Compound & Symmetry & Theory & Result & experiment \\
\hline
Ca$_{4}$Cd$_{2}$AsP$_{3}$ & Cm, no. 8 & hybrid DFT (HSE06) & calculated least direct gap 1.91 eV & - \\
AlAsO$_{4}$ & Cmcm, no. 63 & hybrid DFT (HSE06) & calculated least direct gap 5.09 eV & - \\
IrPSe & P213 & HSE06+D3 & calculated least direct gap 2.84 eV; calculated band gap with spin-orbit coupling 2.12 eV; density 10.63 g/cm³; energy above competing phases 14 meV/atom & density 10.3 g/cm³ (pyrite type, 298 K, ordered, X-ray density) \\
B$_{14}$Se$_{2}$S$_{3}$ & Cm, no. 8 & hybrid DFT (HSE06) & calculated least direct gap 3.50 eV & - \\
K$_{2}$WTcO$_{6}$ & P4/mmm, no. 123 & hybrid DFT (HSE06) & calculated least direct gap 2.46 eV; density 6.30 g/cm³ & - \\
LiMn$_{4}$GaSe$_{6}$ & P6$_{3}$, no. 173 & hybrid DFT (HSE06) & calculated least direct gap 2.69 eV; density 4.24 g/cm³ & - \\
Rb$_{2}$ThSi$_{3}$O$_{9}$ & P6$_{3}$/m, no. 176 & DFT (r2SCAN) & calculated least direct gap 5.31 eV & - \\
Li$_{47}$N$_{11}$Te$_{7}$ & Cm, no. 8 & hybrid DFT (HSE06) & calculated least direct gap 3.15 eV & - \\
TlI & Cmcm & hybrid DFT (HSE06) & calculated least direct gap 2.74 eV & band gap 2.87 eV (single crystal, 2 K, polarised reflectance) \\
Ni$_{2}$CoAlS$_{4}$ & Cm, no. 8 & DFT (r2SCAN) & calculated least direct gap 0.48 eV & - \\
Rb$_{3}$YF$_{6}$ & I4/mmm, no. 139 & hybrid DFT (HSE06) & calculated least direct gap 7.00 eV & - \\
KBi$_{2}$CuS$_{4}$ & Cmc2$_{1}$, no. 36 & hybrid DFT (HSE06) & calculated least direct gap 1.42 eV & - \\
KCuMnO$_{3}$ & C2/c, no. 15 & DFT (r2SCAN) & calculated least direct gap 1.24 eV & - \\
Na$_{2}$SrTiO$_{4}$ & I-42m, no. 121 & hybrid DFT (HSE06) & calculated least direct gap 6.05 eV & - \\
Ag$_{2}$HgGeTe$_{4}$ & I-4, no. 82 & hybrid DFT (HSE06) & calculated least direct gap 0.55 eV & - \\
HfI$_{2}$Cl & Amm2, no. 38 & hybrid DFT (HSE06) & calculated least direct gap 1.04 eV; density 4.39 g/cm³ & - \\